Calculated properties

- Lu$_{2}$ScIn$_{9}$ in P$\bar{3}$m1, (11$\bar{2}$0) in-plane biaxial strain of -0.8%: DFT-PBE unit-cell edge length a 6.446 Å, cell parameter along the c axis 7.936 Å, density 8.247 g/cc, average distance from each atom to its closest neighbor 3.208 Å, shortest In nearest-neighbour distance 3.200 Å, maximum distance from In to its first-shell neighbors 3.282 Å
- W2Se3S, sheet, +1% uniaxial strain along a shortest lattice vector: DFT-PBE unit-cell edge length a 6.635 Å, length of lattice vector b 11.36 Å, average distance from each atom to its closest neighbor 2.482 Å, geometric thickness (center to center of the outermost atoms) 3.441 Å, shortest W nearest-neighbour distance 2.412 Å, maximum distance from W to its first-shell neighbors 2.561 Å
- Ni$_{6}$Al$_{7}$In$_{2}$ in R3, uniaxially strained by -2.4% along [1$\bar{1}$00]: DFT-PBE unit-cell edge length a 7.001 Å, cell parameter along the c axis 15.29 Å, density 5.821 g/cc, average distance from each atom to its closest neighbor 2.453 Å, shortest Ni nearest-neighbour distance 2.418 Å, maximum distance from Ni to its first-shell neighbors 2.866 Å
- Ru$_{4}$IrCu$_{3}$Al$_{6}$ in Amm2, (001) in-plane biaxial strain of +0.5%: DFT-r2SCAN unit-cell edge length a 3.029 Å, length of lattice vector b 4.145 Å, cell parameter along the c axis 29.46 Å, density 8.521 g/cc, average distance from each atom to its closest neighbor 2.528 Å, shortest Al nearest-neighbour distance 2.442 Å
- SrSnO$_{3}$ in Pm$\bar{3}$m, at p = 20 GPa: DFT-r2SCAN unit-cell edge length a 3.939 Å, density 6.911 g/cc, average distance from each atom to its closest neighbor 2.133 Å [experiment: SrSnO3 (perovskite, Pnma) at ambient pressure: density 6.434 g/cm³ (from unit-cell volume)]
- orthorhombic TaNi$_{3}$, uniaxially strained by -2.4% along [010]: DFT-PBE unit-cell edge length a 4.271 Å, length of lattice vector b 4.992 Å, cell parameter along the c axis 4.590 Å, density 12.12 g/cc, average distance from each atom to its closest neighbor 2.498 Å, shortest Ni nearest-neighbour distance 2.495 Å [experiment: TaNi3 (Pmmn): a = 4.24, b = 5.1, c = 4.52 Å (diffraction, on the paper's own axes)]
- Ge2BiSb3Te8 in Cm, -3% uniaxial strain along [010]: DFT-PBEsol unit-cell edge length a 26.57 Å, length of lattice vector b 4.122 Å, cell parameter along the c axis 7.468 Å, density 7.111 g/cc, average distance from each atom to its closest neighbor 2.956 Å, shortest Sb nearest-neighbour distance 2.971 Å
- ordered Nb$_{0.5}$Ta$_{0.5}$W in P2/m: DFT-r2SCAN unit-cell edge length a 2.805 Å, length of lattice vector b 4.554 Å, cell parameter along the c axis 5.340 Å, density 15.85 g/cc, average distance from each atom to its closest neighbor 2.787 Å, angle between the a and c axes of the conventional cell 99.89 deg